Simulation summary

formula  space group  lab value  method  average volume per atom [Å³/atom]
TlZnCrF6  P312  -  r²SCAN+U  16
monoclinic FeV2Te4  C2/m  -  r²SCAN  24
hexagonal SrCu6Ga4  P-6m2  -  r²SCAN  15
Na2SrVO(PO4)2  Pnma  volume = 12.05 Å³/atom (diffraction)  r²SCAN+U  12
hexagonal CsSmS2  P6_3/mmc  -  r²SCAN+rVV10  30
Eu2Ge  Pnma  volume = 31.35 Å³/atom (diffraction)  r²SCAN  30
orthorhombic Ca3MnN4  Pmn2_1  -  r²SCAN  15
monoclinic La4PdN  C2/c  -  r²SCAN  28
tetragonal Ni2Pd5Cu  I4/mmm  -  r²SCAN  14
rhombohedral Ti6ZnC  R-3  -  r²SCAN  16
CsNpF5  C2/c  -  r²SCAN+U  27
CaIn6Sn  P4/mmm  -  r²SCAN  26
NiRu2IrAl4  R-3m  -  r²SCAN  13
orthorhombic Mg6Au2Al  Immm  -  r²SCAN  21
rhombohedral Bi2HgPdO6  R3  -  r²SCAN  14
cubic TiFeCuAl  F-43m  -  r²SCAN  13
Y3Mg3Cu2Ag  P-62m  -  r²SCAN  22
orthorhombic CsLaCdS3  Cmcm  -  r²SCAN+rVV10  30
orthorhombic CaLaPd2In4  Amm2  -  r²SCAN  23
CaTi4S8  R-3m  -  r²SCAN  21
orthorhombic Sr2PtAuAl4  Amm2  -  r²SCAN  23
orthorhombic TiIr5  Cmmm  -  r²SCAN  14
Mn2Rh3Pt4  C2/m  -  r²SCAN  14
PbBeSi2O6  C2/c  -  r²SCAN  13